WGeSi₂O₈ (P3, #143) | DFT (LDA) | near-Fermi-level density of states (DOS, window half-width ≈ 0.4 eV): 0.459 states/eV per atom
Mn4CoAl5 (P4/mmm), +1% biaxial strain in the (001) plane | WC | net spin moment: 0.93 μ_B/atom
GeBi₂Te₄ (R3̄m, #166), R3̄m atomic arrangement with 20% mixed pairs | GFN1-xTB (tight binding) | energy relative to the R3̄m ordering with 40% unlike pairs: -13.14 meV atom⁻¹
Ba₄AgAu₂Bi intermetallic (R3̄m, #166) | DFT-PBEsol | near-Fermi-level density of states (DOS, window half-width ≈ 0.2 eV): 0.616 states/eV per atom
AlB₃N₄ (Cm, #8) | r2SCAN+rVV10 | incompressibility: 209 GPa
B7As3Sb4 (R3), -3.6% biaxial strain in the (0001) plane | hybrid DFT (HSE06) | (0001) out-of-plane strain: 0.983 %
MoRh4 (I4/mmm) | PBEsol+D3(BJ)-ATM | atomic volume: 13.6 Å³/atom
CdTe₂O₅ (C2/c, #15) | SevenNet-l3i5+D3(BJ) (machine-learned potential) | lowest optical phonon frequency at Γ (imaginary shown as negative): 40.41 cm⁻¹
Al₅GaP₅Sb (P3m1, #156) | DFT-PBEsol | atomic volume: 21.7 Å³/atom
tantalum tin platinum sulfide (TaSn₂PtS₈) (P3m1, #156) | BEEF-vdW | calculated E_gap: 0.00 eV
Sc₃Zn₂In intermetallic (P4/mmm, #123) | PET-OMat-S (machine-learned potential) | lowest optical phonon frequency at Γ (imaginary shown as negative): 85.47 cm⁻¹
AlGaCaSe₂TeS (P1, #1) | DFT-PBEsol | electron band mass: 0.48 m₀
chalcostibite CuSbS2 (Pnma) | DFT (r2SCAN) | atomic volume: 20.9 Å³/atom; vs lab value: volume 20.70 Å³/atom (diffraction)
InAl3SbAs3 (Pmm2) | DFT (r2SCAN) | electron band mass: 0.14 m₀
CF₂OS (P2₁/c, #14) | r2SCAN+rVV10 (remark: doubtful) | hole effective mass mh* harmonically averaged over directions: 3.233 m₀
Ca2ZnWO6 (I4/m), on the lattice of Sr2ZnWO6 | DFT (r2SCAN) | strong-absorption edge at α = 10 × 10⁴ cm⁻¹: 3.718 eV | reflectivity at 589 nm: 15.69 % | 589 nm refractive index: 2.312 | optical constant k at λ = 589 nm: 0.000 | 193 nm refractive index: 1.928 | optical constant k at λ = 193 nm: 0.609